Computed values

MnFe2Ni3 in P2/m | AM05 | density of states within about 0.2 eV of the Fermi level 1.021 states/eV per atom | spin polarisation near the Fermi level 23.13 % | largest spin moment on one atom 2.432 μB
GeSi₂C₂Sn in Imm2, P = 9 GPa | PBEsol+D3(BJ) | calculated band gap 0.00 eV
InScN2 in P3m1, on the lattice of InAlN2 | HSE | calculated smallest direct gap 3.023 eV
Sr₆CN₂Te in P4/mmm | GGA-PBE | volume 26.3 Å³/atom
zirconium disulphide (ZrS₂) in P6₃mc | rev-vdW-DF2 | calculated smallest direct gap 1.464 eV
ZrVSiGe in Pmm2 | PET-OMat-S (machine-learned potential) (remark: without LO-TO splitting) | highest zone-center phonon 384 cm-1
zinc chromite (ZnCr₂O₄) in I4₁/amd | GGA-PBE | electron effective mass 0.92 m_e
Pt2GeSi in Pmc21 | r²SCAN | density of states within about 0.2 eV of the Fermi level 0.221 states/eV per atom
Cu4InGa3O8 in C2/m, -1.6% biaxial strain in the (001) plane | DFT-LDA | calculated smallest direct gap 1.110 eV
RbNa₂Mn₂F₇ in I4/mmm | PBE+U | formation energy -2.95 eV/atom
SnCd₂ZnO₄ in P3m1 | GGA-PBEsol | density 6.264 g/cm³ | mean distance to the nearest neighbour 2.121 Å | lattice constant a 3.488 Å | lattice constant c 11.90 Å | mean distance from the Sn site to its 4 nearest neighbours 2.296 Å
cubic PbZrO3 in Pm-3m | r²SCAN | volume 14.4 Å³/atom [experimental value: PbZrO3 (Pbam): volume 14.27 Å³/atom (100 K, diffraction)]
LuLaTe₆, freestanding sheet, biaxial in-plane strain ε = -2.4% | GGA-PBEsol (remark: doubtful) | work function 4.56 eV
Ga₃AlB₂N₆ in Amm2 | HSE06@PBE | calculated band gap 3.31 eV
cubic strontium titanium oxide in Pm-3m, relaxed from Pm-3m | RPBE (remark: doubtful: it includes the strain energy of another functional's geometry) | energy relative to the P4mm structure -0.12 meV/atom
CdNi₃O₄ in C2/m, +2.25% [100]/[001] shear strain | GGA-PBEsol | mean distance to the nearest neighbour 2.081 Å | shortest distance from Ni to its first shell of neighbours 2.017 Å | longest distance from Ni to its first shell of neighbours 2.159 Å